DFT results

As measured, IrSbS (Pca21) has a volume of 18.23 Å³/atom (diffraction).
Task: estimate the revPBE result for orthorhombic IrSbS in #31.
Answer: cell volume per atom 20.1 Å3/atom